{"compound": "lawrencite (FeCl2)", "space_group": "R-3m", "method": "optB88-vdW", "mean atomic volume [Å3/atom]": 21, "experiment": "volume = 21.91 Å³/atom (diffraction)"}
{"compound": "monoclinic Li2In2GeS6", "space_group": "No. 9", "method": "GGA-PBE", "mean atomic volume [Å3/atom]": 24, "experiment": "volume = 22.29 Å³/atom (296 K, diffraction)"}
{"compound": "orthorhombic Cs2CuNbSe4", "space_group": "No. 70", "method": "r2SCANh", "mean atomic volume [Å3/atom]": 34, "experiment": "volume = 33.39 Å³/atom (293 K, diffraction)"}
{"compound": "cubic CoSe2", "space_group": "No. 205", "method": "B3LYP", "mean atomic volume [Å3/atom]": 20, "experiment": "volume = 16.76 Å³/atom (diffraction)"}
{"compound": "FeB-type LaSi", "method": "HSE06+D3", "mean atomic volume [Å3/atom]": 24, "experiment": "volume = 25.16 Å³/atom (diffraction)"}
{"compound": "diaspore (AlO(OH))", "space_group": "No. 62", "method": "AM05", "mean atomic volume [Å3/atom]": 7, "experiment": "volume = 7.38 Å³/atom (diffraction)"}
{"compound": "alunite (KAl3(SO4)2(OH)6)", "system": "on the r2SCAN structure", "method": "AFQMC", "remark": "in a supercell of 26 atoms, carried to the infinite crystal by the RPA", "mean atomic volume [Å3/atom]": 9, "experiment": "volume = 9.32 Å³/atom (diffraction)"}
{"compound": "witherite (BaCO3)", "method": "vdW-DF-cx", "mean atomic volume [Å3/atom]": 15, "experiment": "volume = 15.23 Å³/atom (298 K, diffraction)"}
{"compound": "orthorhombic InBr", "space_group": "No. 63", "method": "r²SCAN", "mean atomic volume [Å3/atom]": 33, "experiment": "volume = 32.67 Å³/atom (diffraction)"}
{"compound": "monoclinic RbInS2", "space_group": "No. 15", "method": "HSE06+D3", "mean atomic volume [Å3/atom]": 29, "experiment": "volume = 29.33 Å³/atom (diffraction)"}
{"compound": "Yb2CdS4", "space_group": "Fd-3m", "method": "PBE+D3", "mean atomic volume [Å3/atom]": 24, "experiment": "volume = 24.24 Å³/atom (diffraction)"}
{"compound": "monoclinic BiCdO2Cl", "space_group": "No. 11", "method": "optB86b-vdW", "mean atomic volume [Å3/atom]": 19, "experiment": "volume = 18.65 Å³/atom (293 K, diffraction)"}
{"compound": "orthorhombic CaBi2", "space_group": "No. 63", "method": "PBE0", "mean atomic volume [Å3/atom]": 31, "experiment": "volume = 30.82 Å³/atom (diffraction)"}
{"compound": "NaYbS2", "space_group": "R-3m", "method": "revTPSS", "mean atomic volume [Å3/atom]": 22, "experiment": "volume = 21.68 Å³/atom (293 K, diffraction)"}
{"compound": "B11 TiAu", "space_group": "P4/nmm", "method": "MACE-MPA-0 (a learned potential that was trained on PBE), at its own relaxed structure and not DFT's", "mean atomic volume [Å3/atom]": 17, "experiment": "TiAu (Pm-3m): volume = 17.23 Å³/atom (diffraction)"}
{"compound": "AlB2-type LuB2", "space_group": "P6/mmm", "method": "r²SCAN", "mean atomic volume [Å3/atom]": 11, "experiment": "volume = 11.26 Å³/atom (diffraction)"}
{"compound": "enargite-type Cu3PS4", "method": "optB88-vdW", "mean atomic volume [Å3/atom]": 18, "experiment": "volume = 17.52 Å³/atom (diffraction)"}
{"compound": "perite (PbBiO2Cl)", "method": "r²SCAN", "mean atomic volume [Å3/atom]": 20, "experiment": "volume = 19.49 Å³/atom (diffraction)"}
{"compound": "orthorhombic Rb2AgVS4", "space_group": "No. 70", "method": "AM05", "mean atomic volume [Å3/atom]": 29, "experiment": "volume = 28.16 Å³/atom (diffraction)"}
{"compound": "manganosite (MnO)", "method": "r²SCAN", "mean atomic volume [Å3/atom]": 11, "experiment": "volume = 10.96 Å³/atom (diffraction)"}
{"compound": "trigonal LiCaAlF6", "space_group": "No. 163", "method": "MS2", "mean atomic volume [Å3/atom]": 12, "experiment": "volume = 11.63 Å³/atom (diffraction)"}
{"compound": "CaAl4O7", "space_group": "C2/c", "method": "r2SCAN+rVV10", "mean atomic volume [Å3/atom]": 12, "experiment": "volume = 12.42 Å³/atom (295 K, diffraction)"}
{"compound": "cubic Tl3VS4", "space_group": "No. 217", "method": "GGA-PBE", "mean atomic volume [Å3/atom]": 28, "experiment": "volume = 26.41 Å³/atom (diffraction)"}
{"compound": "B1 PbS", "method": "PET-MAD (a learned potential that was trained on r2SCAN), at its own relaxed structure and not DFT's", "mean atomic volume [Å3/atom]": 27, "experiment": "volume = 26.15 Å³/atom (diffraction)"}